Simulation summary

## Ni3Sn4 (C2/m)
DFT-PBEsol results
V/N: 17.5 A^3/atom
experiment: volume 17.86 Å³/atom (diffraction)

## HfTeS2 (P21/m), sheet, 1 layer
DFT (LDA) results
remark: doubtful
DOS within ~0.2 eV of EF: 0.139 states/eV per atom

## Ti4N4Cl3Br (Fmm2)
PBE+D3(BJ) results
E_f: -1.59 eV/atom

## WMo (Cmmm), (010)-oriented surface, d_slab = 6.7 Å
DFT-PBEsol results
remark: doubtful: it includes the strain energy of another functional's geometry
surface energy σ: 3.43 J/m2

## Y3SiF5 (P-62m), neutral V_F defect (3-fold site), periodic cell with 27 atoms
DFT-PBE results
calculated electronic gap between occupied and empty levels: 0.000 eV

## Al8Se7S (P3m1), Te_Se defect (site 4 of 7), substitution level 1/28
MACE-MPA-0+D3(BJ) (machine-learned potential) results
ΔE_sub: 0.96 eV

## filled skutterudite LaFe4Sb12, Co_Fe defect, 25% Co-doped
DFT-r2SCAN results
net spin magnetic moment per cell: 0.099 μB
maximum spin magnetic moment on a single atom: 0.105 μB

## BiSb3Te6 (Cm), neutral Te_Sb defect (site 2 of 3), 30-atom supercell, referenced to the pure elements
MACE-MPA-0+D3(BJ) (machine-learned potential) results
defect formation enthalpy ΔHf: 0.63 eV

## CsCl (Pm-3m), (110)-oriented surface, d_slab = 11.2 Å
HSE06@PBE results
electron affinity χ: 0.73 eV

## MoAl5 (R-3c), neutral V_Mo defect, Al-rich case, periodic cell with 48 atoms
r²SCAN+rVV10 results
defect formation enthalpy ΔHf: 1.69 eV

## Pd2As (P-62m), Ge substituting for As (site 1 of 2), 16.7% Ge
DFT-PBEsol results
DOS within ~0.4 eV of EF: 0.479 states/eV per atom

## c-Si, Bi_Si defect, substitution level 1/54
TPSS results
remark: doubtful: it includes the strain energy of another functional's geometry
ΔE_sub: 1.83 eV

## BiAs3SeTe5 (Cm)
PET-MAD-S 1.6+D3(BJ) (machine-learned potential) results
V/N: 29.5 A^3/atom

## HfTi2N3 (I4/mmm)
MACE-MPA-0 (machine-learned potential) results
elastic tensor component C44: 118.0 GPa
ν_VRH: 0.266
isotropic aggregate VP: 7.308 km/s
shear sound speed (polycrystalline): 4.126 km/s
Debye temperature from elastic constants: 625.0 K

## C54 TiSi2
DFT-PBEsol results
remark: doubtful: it includes the strain energy of another functional's geometry
E_f: -0.66 eV/atom
experiment: formation enthalpy -170 kJ/mol (give or take 0.029, by high-temperature calorimetry)

## rhombohedral GeSe (R3m), neutral Cu interstitial, 32-atom cell, Se-rich
SCAN results
remark: doubtful: it includes the strain energy of another functional's geometry
defect formation enthalpy ΔHf: 1.70 eV